Calculated properties

r²SCAN gives MnCo3Ga4 (P4/mmm, tetragonal) (remark: doubtful) a formation energy of -0.18 eV per atom.

rVV10 gives GeBiTe2Se (C2, monoclinic) (-0.5% (001) biaxial strain) (remark: without LO-TO splitting) a highest phonon wavenumber at q = 0 (without LO–TO splitting) of 272 1/cm.

GGA-PBEsol gives MgGa2Se3Te (P1, triclinic) (uniaxial strain ∥ [010]: +0.75%) an ε_s of 10.5.

GGA-PBEsol gives NaYIn2Br6 (R3, rhombohedral) an elastic tensor component C33 of 14.72 GPa, an elastic tensor component C44 of 6.31 GPa, a VRH Poisson's ratio of 0.367, a speed of sound (longitudinal, polycrystalline) of 2.301 km s⁻¹, a v_t (polycrystal) of 1.054 km s⁻¹ and an elastic Debye temperature θ_D of 109.7 K.

PBEsol on HSE06 bands+SOC predicts that LiBeP (F-43m, cubic) has an isotropic average of the electron mobility at T = 300 K of 317.9 cm²/Vs and a hole mobility μ_h at 300 K (averaged over directions) of 154.5 cm²/Vs.

r2SCAN+D3(BJ) predicts that NbWS3Se (P3m1, trigonal) has a density of states within about 0.2 eV of the Fermi energy of 0.452 states/eV per atom.

PET-OMat-S+D3(BJ) (machine-learned potential) predicts that NaAg2ScCl6 (R-3, rhombohedral) (uniaxial strain ∥ [1-100]: -1%) has a V/N of 23.4 Å³ per atom.

r²SCAN gives TaNiSi (F-43m, cubic) (remark: doubtful) a bulk resistivity at room temperature of 72.3 uOhm cm.

r²SCAN predicts that Pd7Li (Fm-3m, cubic) has a V/N of 14.6 Å³ per atom.

Measurements on InGaP2 (alloy, F-43m) find a highest zone-centre phonon of 372 cm⁻¹ (infrared transmission). r²SCAN predicts that InGaP2 (Cmmm, orthorhombic) (remark: without LO-TO splitting) has a highest phonon wavenumber at q = 0 (without LO–TO splitting) of 379 1/cm.

GGA-PBEsol gives Rb4AuI3 (Cmmm) (at 4 GPa) (remark: without LO-TO splitting) a highest phonon wavenumber at q = 0 (without LO–TO splitting) of 132 1/cm.

As measured, unstrained La2O3 (P-3m1) has a band gap of 5.4 eV (single crystal, optical absorption edge). HSE gives hexagonal La2O3 (P-3m1) (+1.5% uniaxial strain along [11-20]) a calculated E_g of 5.27 eV.